With PBEsol+DMFT, we obtain for Ta3PdPt2 (P4/mmm) a largest lasting moment of a d shell in the paramagnet of 0.013 μB, a largest instantaneous moment of a d shell of 0.835 μB and a mass enhancement of the quasiparticles of 1.006.

Calculations on Be$_{3}$Zn$_{3}$SeTe$_{5}$ (P3m1, No. 156) with DFT-PBEsol yield an elastic constant C13 of 28.39 GPa, an elastic constant C33 of 126.0 GPa, an elastic constant C44 of 24.75 GPa, a Poisson's ratio (Hill average) of 0.271, a longitudinal speed of sound in a polycrystal of 4.250 km/s and a transverse speed of sound in a polycrystal of 2.383 km/s.

Calculations on Ba$_{4}$Al$_{6}$O$_{12}$Te (I$\bar{4}$3m, No. 217) with DFT-PBEsol yield a volume of 19.1 Å³/atom.

Calculations on YbPt$_{5}$ (P6/mmm, No. 191) (uniaxial strain ∥ [0001]: +2.4%) with DFT (r2SCAN) yield a mean transverse strain of -0.676 %.

With r2SCAN0, we obtain for B$_{5}$AlN$_{4}$P$_{2}$ (R3, No. 146) a theoretical smallest direct gap of 4.535 eV and a median energy of the optical transitions of 9.247 eV.

Calculations on PtCu (C2, No. 5) with PET-OMat-S (machine-learned potential) yield a volume of 13.9 Å³/atom.

With DFT (LDA), we obtain for CoAl$_{6}$Ge$_{2}$ (P$\bar{6}$, No. 174) a density of states within about 0.2 eV of the Fermi level of 0.312 states/eV per atom.

Calculations on ZrFeGa5 (P4/mmm) with DFT (r2SCAN) yield a density of states within about 0.2 eV of the Fermi level of 0.327 states/eV per atom.

With DFT-PBEsol, we obtain for villiaumite (NaF) (biaxial ε$_{∥}$ = +0.8%, (001) plane) (remark: without LO-TO splitting) a highest zone-center phonon of 253 cm-1. Experimentally, unstrained NaF (Fm-3m) has a highest zone-centre phonon of 250.5 cm⁻¹.

With DFT-PBEsol, we obtain for tetragonal scheelite BiVO$_{4}$ (I4$_{1}$/a, No. 88) a formation energy of -1.97 eV/atom.

Calculations on MnNi2As (P4/mmm) (-2.4% biaxial strain in the (001) plane, other dimensions held) with DFT-PBEsol yield a mean distance to the nearest neighbour of 2.464 Å, a shortest distance from Ni to its first shell of neighbours of 2.464 Å and a longest distance from Ni to its first shell of neighbours of 2.519 Å.

Calculations on Sr2HfSe4 (I4/mmm) with DFT (r2SCAN) yield a theoretical smallest direct gap of 0.905 eV.

With r2SCAN+D3(BJ), we obtain for ZrPtS4 (P2/m) (+2% biaxial strain in the (100) plane, other dimensions held) a hole mass (harmonic mean over directions) of 0.729 m_e, an energy relative to the unstrained cell of 7.835 meV/atom and a mean in-plane stress, positive in tension of 3.040 GPa.

With SevenNet-l3i5 (machine-learned potential), we obtain for BaSrCo4P8 (P4/mmm) (+1% biaxial strain in the (001) plane) an energy relative to the unstrained cell of 1.752 meV/atom and a mean in-plane stress, positive in tension of 1.645 GPa.

Calculations on NbNi (Pmma, No. 51) (uniaxial strain ∥ [001]: +2.4%) with DFT-PBEsol yield a density of states within about 0.2 eV of the Fermi level of 1.047 states/eV per atom, a mean Fermi velocity of 3.038 10⁵ m/s and a uniaxial stress, positive in tension of 4.611 GPa.

Calculations on Ge$_{2}$SnTiO$_{6}$ (Fm$\bar{3}$m, No. 225) with DFT-PBEsol (remark: doubtful) yield a hole mass (harmonic mean over directions) of 1.363 m_e.